Formula & Space group & Case & Method & Remark & Result & lab value \\
\hline
tetradymite-type Sb2SeTe2 & R-3m & Mn substituting for Sb, 1 in 14 & rVV10 & - & lattice constant a 4.271 Å; lattice constant c 30.08 Å; mean distance from the doped site to its 6 nearest neighbours 2.781 Å; change in volume per atom -1.551 % & - \\
CsLaCdTe$_3$ & #63 & neutral vacant La site, supercell size: 36 atoms, reference: pure elements & WC & doubtful: it includes the strain energy of another functional's geometry & formation energy 6.57 eV & - \\
double perovskite Ca$_2$FeOsO$_6$ & #14 & substitutional Ta impurity at the Os site, substitution level 1/4 & DFT-PBEsol & doubtful & calculated widest gap near the Fermi level 0.311 eV; calculated gap between filled and empty levels 0.311 eV & undoped Ca2FeOsO6 (P21/c): band gap 1.2 eV \\
LaZnSi & #187 & (11$\bar{2}$0) surface, 10.4 Å thin film & DFT-HSE06 & - & work function 3.38 eV & - \\
Mg$_2$YSnN & #123 & neutral Sn-on-Y antisite, 30 atoms per supercell & DFT-r2SCAN & - & density of states within about 0.4 eV of the Fermi level 0.142 states/eV per atom & - \\
Sn$_2$Ge$_4$SeTe$_5$ & #156 & substitutional Sb impurity at the Sn site (3-fold site), substitution level 1/6 & DFT-r2SCAN & doubtful: it includes the strain energy of another functional's geometry & substitution energy 1.20 eV & - \\
NiBi$_2$ & #205 & substitutional Sb impurity at the Bi site, substitution level 1/16 & DFT-HSE06 & - & density of states within about 0.4 eV of the Fermi level 0.365 states/eV per atom & - \\
SnSi$_5$Ge$_6$ & #3 & neutral Sn-on-Ge antisite (next to 4 Si), supercell size: 24 atoms, reference: pure elements & DFT (LDA) & doubtful: it includes the strain energy of another functional's geometry & formation energy 0.29 eV & - \\